Compound, Symmetry, System, experimental value, Theory, Remark, Result
HfTi₃Si₂C₆, "P3m1, #156", -1.5% biaxial strain in the (0001) plane, -, PET-OMat-S (machine-learned potential), -, strain-induced change in total energy 5.605 meV atom⁻¹; mean biaxial stress (tension positive) -4.780 GPa
Sn2PbTe3, P6322, -, -, HSE06, -, calculated bandgap 0.00 eV
Cu₃Sn, "Pm-3m, #221", -, "Cu3Sn (Cmcm): volume 14.28 Å³/atom (293 K, diffraction)", HSE06, -, atomic volume 14.5 A^3/atom
HfSn₄S₆Se₄, "P3m1, #156", +1.5% biaxial strain in the (0001) plane, -, DSH, -, calculated bandgap 1.39 eV
Ag₂ZnGeS₃Te, "Cm, #8", -, -, MACE-MPA-0+D3(BJ) (machine-learned potential), -, frequency of the lowest Γ-point optical mode (negative values denote imaginary frequencies) 40.85 cm⁻¹
MnFe₂Co₃, "P4/mmm, #123", -, -, HSE06, -, total magnetic moment per atom 2.38 μB/atom
TaTi₃CN, "Cm, #8", -, -, PET-OMat-S (machine-learned potential), -, atomic volume 13.1 A^3/atom
rhombohedral lanthanum aluminate, -, -, "a = 3.792 Å (pseudocubic perovskite, single crystal, pseudocubic cell), density 6.532 g/cm³ (perovskite, from unit-cell volume)", r²SCAN, -, cell parameter a 5.364 Å; lattice parameter c 13.10 Å; density 6.529 g/cm3; mean NN distance 2.025 Å; smallest first-neighbour distance of aluminum 1.901 Å; longest Al–neighbour distance in the first coordination sphere 1.901 Å
MoPt, Pmma, +1.2% shear strain between [010] and [001], -, HSE06, -, calculated bandgap 0.00 eV
Ca₂PdAu, "Fm-3m, #225", +0.5% biaxial strain in the (110) plane, -, MS2, -, electronic density of states near the Fermi level (within about 0.2 eV) 0.445 states/eV per atom; Fermi-surface average of vF 7.176 10⁵ m/s; strain-induced change in total energy 0.338 meV atom⁻¹; mean biaxial stress (tension positive) 0.450 GPa
W2IrRh, P4/mmm, -, -, PBEsol, -, electronic density of states near the Fermi level (within about 0.2 eV) 0.451 states/eV per atom; Fermi-surface average of vF 7.246 10⁵ m/s; Voigt–Reuss–Hill shear modulus 188.2 GPa; aggregate Young's modulus Y (VRH) 477.5 GPa; C11 697.4 GPa; C12 105.6 GPa
YbNi2Si2, I4/mmm, -, -, N12, -, electronic density of states near the Fermi level (within about 0.2 eV) 0.595 states/eV per atom
Sc₂RhNi, "P4/mmm, #123", -, -, PET-OMat-S (machine-learned potential), -, ΔHf -0.74 eV per atom
Bi₃SbSe₂Te₄, "R3m, #160", -0.75% uniaxial strain along [1-100], -, GFN1-xTB (tight binding), -, strain-induced change in total energy 0.234 meV atom⁻¹; uniaxial tensile stress (negative in compression) -0.342 GPa
ZrCoBi, F-43m, +2% uniaxial strain along [110], -, PET-MAD-S 1.6 (machine-learned potential), -, atomic volume 19.8 A^3/atom
KRbMg2Bi2, P4mm, -, -, PET-OMat-S (machine-learned potential), -, ΔHf -0.45 eV per atom
InGaAl₂N₄, "Amm2, #38", -, -, r²SCAN, -, cell parameter a 3.220 Å; cell length b 6.458 Å; lattice parameter c 9.138 Å; density 5.148 g/cm3; mean NN distance 1.928 Å; smallest first-neighbour distance of indium 2.093 Å
Ir₂CuNiAl₄, "C222, #21", -, -, r²SCAN, -, frequency of the lowest Γ-point optical mode (negative values denote imaginary frequencies) 98.32 cm⁻¹
IrPt₄Al₅, "P4/m, #83", -, -, r²SCAN, -, atomic volume 14.2 A^3/atom
Fe₂Zn₂Ge, "P-3m1, #164", -, -, PBEsol, -, B0 117 GPa
Y₃RuZn₂, "P4/mmm, #123", -, -, TPSS, -, electronic density of states near the Fermi level (within about 0.2 eV) 0.811 states/eV per atom
RbSc₂Cl₇, "Cmmm, #65", +3% biaxial strain in the (001) plane, -, r²SCAN, -, strain-induced change in total energy 13.70 meV atom⁻¹; mean biaxial stress (tension positive) 2.586 GPa
Ag2ZnSnS4, Pc, -, -, HISS+SOC, -, calculated minimum direct band gap 2.434 eV
In₅N₃P₂, "R-3m, #166", -, -, LDA, doubtful, electronic density of states near the Fermi level (within about 0.2 eV) 0.236 states/eV per atom
Fe₃PbSn₂, "P6/mmm, #191", -, -, PBEsol+DMFT, not the ground state, long-time d-shell moment in the paramagnet (maximum over sites) 1.447 μ_B; maximum instantaneous local moment of a d shell 2.122 μ_B; quasiparticle mass enhancement 1/Z 3.540
Au₂ZnGeS₄, "I-42m, #121", -, -, r²SCAN+D3(BJ)-ATM, -, ΔHf -0.33 eV per atom
tetragonal BiOBr, P4/nmm, -, formation enthalpy -297 kJ/mol, PBEsol, -, ΔHf -1.28 eV per atom
Na₂RuZnC₆N₆, "Fm-3m, #225", -, -, TASK, -, mh* (harmonic average over directions) 2.000 mₑ
K2CdBrCl3, Cm, -, -, HSE06, -, maximum zone-centre vibrational frequency of the computational cell 234.8 cm⁻¹; formation energy referenced to the C2/m phases of K₂CdBr₄ and K₂CdCl₄ 3.520 meV atom⁻¹
AlBNP, "Pmm2, #25", -3% biaxial strain in the (010) plane, -, r²SCAN, without LO-TO splitting, highest optical phonon frequency at Γ 832 cm⁻¹
TiSi3C4, P-4m2, -, -, GFN1-xTB (tight binding), without LO-TO splitting, highest optical phonon frequency at Γ 767 cm⁻¹
Ba₂AlGeP, "P2₁/m, #11", -, -, r²SCAN, -, frequency of the lowest Γ-point optical mode (negative values denote imaginary frequencies) 12.82 cm⁻¹